compound	space group	system	functional	volume [Å³ per atom]	observed
periclase (magnesium oxide)	-	+2.4% biaxial strain in the (001) plane	PET-OMAD-S (machine-learned potential)	9.7	unstrained MgO (Fm-3m): volume = 9.35 Å³/atom (300 K, diffraction)
lanthanum osmium silicide (LaOs2Si2)	I4/mmm, tetragonal	-	PBEsol	17.5	-
intermetallic IrRu5	P-6m2, hexagonal	-	PBEsol	13.4	-
CaCN2 (calcium cyanamide)	R-3m, rhombohedral	-	r2SCAN	14.5	volume = 14.54 Å³/atom (diffraction)
TiSiC2	P3m1, trigonal	-	LDA	11.2	-
TaGe	P63/mmc	-	PBEsol	21.4	-
tetragonal lead titanate	P4mm, tetragonal	-2.4% biaxial strain in the (001) plane	LDA	12.3	unstrained PbTiO3 (P4mm): volume = 12.67 Å³/atom (158 K, diffraction)
ScAlN2	R3m	-	SevenNet-0+D3(BJ) (machine-learned potential)	12.2	-
In2AlAsSb2	I-4m2, tetragonal	-	LDA	29.8	-
wurtzite CdSe	P63mc	at 0.5 GPa	PBE	29.7	CdSe (P63mc) at ambient pressure: volume = 28.05 Å³/atom (diffraction)
titanium nickel silicide (TiNiSi)	F-43m, cubic	-	r2SCAN	14.2	TiNiSi (Pnma): volume = 13.19 Å³/atom (diffraction)
rock-salt BaSe	Fm-3m	-	LDA	34.1	volume = 35.94 Å³/atom (diffraction)
BaPt2	Fd-3m	-	rev-vdW-DF2	21.7	-
Ruddlesden-Popper Ba2ZrO4	-	-	LDA	16.2	volume = 17.16 Å³/atom (diffraction)
2H-silicon	-	-	revPBE	20.8	Si (Fd-3m): volume = 20.02 Å³/atom (diffraction)
RuCoNiAl3	P4mm	-	SevenNet-0 (machine-learned potential)	12.5	-
Cs2HfI6	Fm-3m	-	PBEsol	42.5	volume = 43.46 Å³/atom (diffraction)
AlB2-type yttrium disilicide	-	-	PBEsol	18.6	volume = 17.53 Å³/atom (diffraction)
Cu (copper)	Fm-3m, cubic	-	LDA	10.9	volume = 11.81 Å³/atom (diffraction)
ordered W0.625Mo0.375	R32, rhombohedral	-	EAM (force field)	16.6	-
ordered InP0.75Sb0.25	P-43m, cubic	-	GFN1-xTB (tight binding)	28.2	-
Heusler HfCu2Al	-	-	PBEsol	14.4	-
intermetallic LaGa2	P6/mmm, hexagonal	-	LDA	22.6	volume = 23.72 Å³/atom (293 K, diffraction)
rhombohedral barium titanate	-	-3% uniaxial strain along [0001]	PET-MAD-S 1.6 (machine-learned potential)	12.7	unstrained BaTiO3 (R3m): volume = 12.83 Å³/atom (diffraction)